β-HgS (space group F-43m), (110) surface, 16.6 Å film by r²SCAN → average nearest-neighbour interatomic distance 2.503 Å, extent of the slab's atomic coordinates along the surface normal 15.00 Å, shortest interatomic distance d_min 2.495 Å
Ta2NbC3(001) surface (space group No. 139), t_film = 13.5 Å by PBE → computed energy band gap 0.00 eV
HfZr5N6 (space group No. 2), substitutional Pb on the Zr site (PbZr) (site 2 of 3), 1/10 substitution by PBEsol → unit cell dimension a 3.251 Å, cell length b 5.639 Å, lattice parameter c 8.586 Å, mean distance between the dopant and its 6 nearest neighbours 2.460 Å, ΔV/V (per-atom volumes) 3.549 %
corundum-type gallium(III) oxide by PBEsol → volume 9.7 Å³ per atom [lab value: Ga2O3 (C2/m): volume 10.44 Å³/atom (273 K, diffraction)]
ordered Hf0.25Zr0.75O2 (space group No. 111), neutral Zr-site vacancy (VZr) (4-fold site), 24-atom supercell by PBEsol → mean outward relaxation of the nearest neighbours around the defect 0.057 Å, greatest distance moved by any host atom 0.282 Å
wurtzite gallium(III) arsenide by HSE06@PBE → computed energy band gap 1.39 eV [lab value: GaAs (cubic, F-43m): band gap 1.42 eV (direct)]
barium telluride, thin (110)-oriented layer, ~10 Å thick, outermost Ba replaced by Ca by PBEsol → IP 4.65 eV
ordered BaTe0.25Se0.75 (space group No. 221) by PBE+D4 → effective mass of electrons 0.40 m_e
Ni2Cu3 (space group C2/m), (001) surface, 3.9 Å film by r²SCAN → specific surface energy 2.58 J m-2
Hg2ZnTeS2(100) surface (space group No. 44), t_film = 8.6 Å by HSE06 → CBM depth below vacuum 4.04 eV
ordered In0.5Al0.5Sb (space group No. 115), neutral antisite In on the Al sublattice (InAl), +1% biaxial strain in the (001) plane, 32-atom supercell by PBE → computed largest energy gap near the Fermi level 0.515 eV, computed ε(lowest unoccupied) − ε(highest occupied) 0.515 eV
Y2CaSe4 (space group No. 141), substitutional Hf on the Y site (HfY), 1/8 substitution by PBE → unit cell dimension a 8.459 Å, lattice parameter c 11.93 Å, mean distance between the dopant and its 6 nearest neighbours 2.725 Å, ΔV/V (per-atom volumes) -1.846 %
Na (space group P63/mmc) by PBEsol → unit cell dimension a 3.716 Å, lattice parameter c 6.075 Å, density ρ 1.051 g/cm3, average nearest-neighbour interatomic distance 3.716 Å, mean separation ⟨d⟩ between sodium and its 12 closest neighbors 3.717 Å [lab value: a = 3.767, c = 6.154 Å (α), density 1.009 g/cm³ (hcp, 5 K, X-ray)]
TiIrO4(010) surface (space group No. 65), t_film = 6.5 Å by PBE → average nearest-neighbour interatomic distance 1.922 Å, extent of the slab's atomic coordinates along the surface normal 5.987 Å, shortest interatomic distance d_min 1.819 Å
CoCuTe4 (space group P21/c) by vdW-DF → mean density of states in a window of roughly ±0.4 eV centred on EF 0.400 states/eV per atom
Ca12Si3GeO4 (space group No. 25) by PBE+D3(BJ) → volume 20.7 Å³ per atom